## S4SrZn3 (P4/mmm)
PET-OMAD-S (machine-learned potential) results
remark: without LO-TO splitting
highest Γ-point phonon frequency: 381 1/cm

## SnTe (R-3m)
optB88-vdW results
remark: without LO-TO splitting
highest Γ-point phonon frequency: 161 1/cm

## In3BP2Sb2 (Pmm2)
optPBE-vdW results
remark: without LO-TO splitting
highest Γ-point phonon frequency: 443 1/cm

## WSi (P213)
PET-OMAD-S (machine-learned potential) results
remark: without LO-TO splitting
highest Γ-point phonon frequency: 443 1/cm

## AlMnNi2 (Fm-3m)
PET-OMat-S (machine-learned potential) results
remark: without LO-TO splitting
highest Γ-point phonon frequency: 311 1/cm

## GeS3Se3Zr2 (P3m1)
rVV10 results
remark: without LO-TO splitting
highest Γ-point phonon frequency: 316 1/cm

## AlSiTe3 (P-31m)
r2SCAN+rVV10 results
remark: without LO-TO splitting
highest Γ-point phonon frequency: 508 1/cm

## BaCo2Sb2 (I4/mmm)
HISS results
remark: doubtful: it relaxed to a cell whose proportions differ from the given one's by over 8%; without LO-TO splitting
highest Γ-point phonon frequency: 191 1/cm

## Hg2Zn3S5 (R3m), -1% uniaxial strain along [11-20]
HSE06 hybrid DFT results
remark: without LO-TO splitting
highest Γ-point phonon frequency: 336 1/cm

## reidite (ZrSiO4) (I41/a)
DFT (PBEsol) results
remark: without LO-TO splitting
highest Γ-point phonon frequency: 875 1/cm
observed: highest zone-centre phonon 887 cm⁻¹ (298 K, Raman)

## Ag3NaSe4Zr (P-43m)
r2SCAN meta-GGA results
remark: without LO-TO splitting
highest Γ-point phonon frequency: 269 1/cm

## Ga4PAsSb2 (Pmm2)
r2SCAN meta-GGA results
remark: without LO-TO splitting
highest Γ-point phonon frequency: 331 1/cm

## chalcopyrite As2CdSi
r2SCAN meta-GGA results
remark: without LO-TO splitting
highest Γ-point phonon frequency: 385 1/cm

## Cd3Pb2S3Te2 (R3m)
PET-OMat-S (machine-learned potential) results
remark: without LO-TO splitting
highest Γ-point phonon frequency: 246 1/cm

## Fe2Ti3Zn (P4/mmm)
DFT (PBEsol) results
remark: without LO-TO splitting
highest Γ-point phonon frequency: 348 1/cm

## CoCrGe (P63/mmc)
r2SCAN meta-GGA results
remark: without LO-TO splitting
highest Γ-point phonon frequency: 309 1/cm

## ordered CaSe0.8Te0.2 (I4/m), -2% biaxial strain in the (001) plane
r2SCAN+D3(BJ)-ATM results
remark: without LO-TO splitting
highest Γ-point phonon frequency: 237 1/cm

## Ru2SnZr (Fm-3m), +1% biaxial strain in the (001) plane, other dimensions held
HSE06 hybrid DFT results
remark: without LO-TO splitting
highest Γ-point phonon frequency: 220 1/cm

## SeTe2 (P1), +1% biaxial strain in the (001) plane
HSE06+D3 results
remark: without LO-TO splitting
highest Γ-point phonon frequency: 198 1/cm

## ordered Al0.8Ga0.2Sb0.8As0.2 (Imm2)
PET-MAD-S 1.6 (machine-learned potential) results
remark: without LO-TO splitting
highest Γ-point phonon frequency: 346 1/cm

## SrCaAuP (F-43m)
N12 results
remark: without LO-TO splitting
highest Γ-point phonon frequency: 166 1/cm

## GeSi2Sn3 (Imm2)
HSE06 hybrid DFT results
remark: without LO-TO splitting
highest Γ-point phonon frequency: 360 1/cm

## Cl6Fr2KY (Fm-3m)
LDA+SOC results
remark: without LO-TO splitting
highest Γ-point phonon frequency: 301 1/cm

## CaPt3SrZn (R3m)
r2SCAN meta-GGA results
remark: without LO-TO splitting
highest Γ-point phonon frequency: 218 1/cm